r2SCAN+U gives MgNiPt3O8 (space group R-3m, #166) a theoretical E_gap of 2.30 eV. DFT (r2SCAN) gives Al3TaN4 (space group P63/mmc) an ε_∞ (r2SCAN) of 7.56. DFT (r2SCAN) gives CsPdSe (space group C2/m) a modulus of rigidity of 8 GPa and a tensile modulus of 20 GPa. DFT (r2SCAN) predicts that the (201) La3BC2O surface (space group Cmcm, #63) has a WF of 1.99 eV. DFT (r2SCAN) predicts that the (112) surface of MnRhPdGa (space group I-4m2) has a WF of 4.72 eV. hybrid DFT (HSE06) gives ZnInAsTe (space group R3m, #160) a theoretical smallest direct band-gap energy E_g,dir of 1.02 eV and a theoretical band gap with SOC of 0.81 eV. DFT (r2SCAN) gives chalcopyrite CuGaSe2 a crystal density of 5.54 g/cm^3, an energy relative to competing phases of -42 meV atom⁻¹ and a cohesive energy E_c of 3.52 eV atom⁻¹. Measurements on CuGaSe2 (I-42d) find a density of 5.56 g/cm³ (chalcopyrite) and a cohesive energy of 3.456 eV per atom (mass spectrometry). hybrid DFT (HSE06) predicts that TlGaTe2 (space group C2, #5) has a magnetization M of 0.00 μ_B/atom. DFT (r2SCAN) predicts that MnAl2Ge (space group Cmcm, #63) has an average volume per atom of 14.9 Å^3/atom. the study of adsorption in BEEF-vdW (on RPBE's structures) predicts that the (112) MgPt4Sn7 surface (space group I-42m, #121) (slab: large) has a BEEF-vdW ensemble spread of the O* binding energy of 0.59 eV, a BEEF-vdW uncertainty in the adsorption energy of CO of 0.17 eV and a BEEF-vdW error estimate for the adsorption energy of O relative to that of CO of 0.71 eV. DFT (r2SCAN) predicts that a H interstitial defect (H_i) in NaPd2 (space group Fd-3m, #227) has a H binding energy (one added atom) of 0.28 eV, a ΔV on adding one H atom of 5.8 Å3 and a ΔM_tot of the cell on adding one H atom of 0.00 μB. DFT (r2SCAN) gives K3V5O14 (space group P31m, #157) an average volume per atom of 14.9 Å^3/atom. Experimentally, K3V5O14 (P31m) has a volume of 14.72 Å³/atom (100 K, diffraction). an estimate of Ce³⁺'s light (PBEsol ΔSCF and a learned potential's force constants, scaled to measurement) predicts that NaY3SiS7 (space group P63) has a predicted energy of the 5d–4f luminescence of Ce³⁺ of 2.58 eV. r2SCAN+rVV10 predicts that Si2B7C2P7 (space group P3m1, #156) has a ΔE_f of -0.41 eV atom⁻¹. DFT (r2SCAN) predicts that the (100) Sr2CoTaO6 surface (space group Fm-3m, #225) (nonmagnetic calculation) has an E_surf of 1.44 J/m2. r2SCAN+rVV10 predicts that Cs3Ga2BTe2S4 (space group P-1, #2) has a modulus of rigidity of 5 GPa and a tensile modulus of 14 GPa.